Calculated properties

Task: estimate the DFT (r2SCAN) result for Mg3Pb3S2Se4 (space group P4mm).
Answer: ΔEf -0.99 eV/atom

Q: What does GW (G0W0@PBE) give for BaClF (space group P4/nmm)?
A: The calculated smallest direct gap is 7.922 eV.

Task: estimate the PET-MAD-S 1.6 (machine-learned potential) result for B2Na4O5 (space group C2/c).
Answer: volume per atom 11.1 A^3/atom
In experiments on it, the volume is 11.42 Å³/atom (diffraction).

Q: What does WC give for Mg2O6SnZr (space group P4/mmm)?
A: The volume per atom is 13.3 A^3/atom.

Q: What does DFT (PBEsol) give for a sheet of WMoTe4?
A: The ionization energy is 4.85 eV.

Task: estimate the DFT (PBEsol) result for Ga2SeTe3Tl2 (space group Fmm2) (biaxially strained by +2% in the (100) plane, cell otherwise fixed).
Answer: calculated smallest direct gap 0.281 eV

Task: estimate the DFT (PBEsol) result for Mn2Ti Laves phase (biaxially strained by +2.4% in the (0001) plane, cell otherwise fixed).
Answer: density of states within about 0.4 eV of the Fermi energy 1.352 states/eV per atom, spin polarization near EF 14.63 % and largest single-site spin moment (m_max) 0.641 Bohr magnetons

Q: What does DFT (PBE) give for MnNi6Pt (space group P4/mmm)?
A: The net magnetization is 0.89 μB/atom.